First-principles data

Within RPBE, chalcopyrite CdGeAs2 (I-42d) is found to have an a-axis lattice constant of 6.124 Å and a cell parameter along the c axis of 11.593 Å. Experimentally, it has a = 5.93, c = 11.22 Å (experimental value quoted from earlier work).
Within r2SCAN+D3, GdB6 (Pm-3m) is found to have an elastic stiffness c33 of 500 GPa, an elastic stiffness c44 of 56.6 GPa and an elastic stiffness c66 of 56.6 GPa. Measurements on it find a C44 of 42 GPa (single crystal, 200 K, ultrasonic).
orthorhombic tungsten(IV) telluride was studied in r2SCAN0, where its E_f equals -0.16 eV/atom. When it is measured, the formation enthalpy is -38 kJ/mol, or -0.131 eV/atom (single crystal, 298.15 K, fluorine combustion calorimetry).
Within GGA-PBEsol, sillenite Bi₁₂GeO₂₀ is found to have a computed direct band gap of 2.71 eV.
tetragonal CsPb₂Br₅ was studied in SCAN, where its G_iso equals 9.19 GPa, its polycrystalline elastic modulus E equals 23.0 GPa, its ν (polycrystalline) equals 0.252, its elastic stiffness c11 equals 32.9 GPa, its elastic stiffness c12 equals 20.7 GPa and its elastic stiffness c13 equals 8.3 GPa.
Within HSE06, KInS₂ (C2/c) (after r2SCAN+rVV10 structural relaxation) is found to have a computed E_gap of 3.26 eV.
α-aluminium oxide hydroxide was studied in rVV10, where its a-axis lattice constant equals 9.542 Å, its cell length b equals 2.884 Å and its cell parameter along the c axis equals 4.446 Å. Experiment gives it a = 9.425, b = 2.845, c = 4.401 Å (diffraction, on the paper's own axes).
CeMoO₄Cl (Pc) was studied in GGA-PBEsol, where its E_f equals -2.50 eV/atom.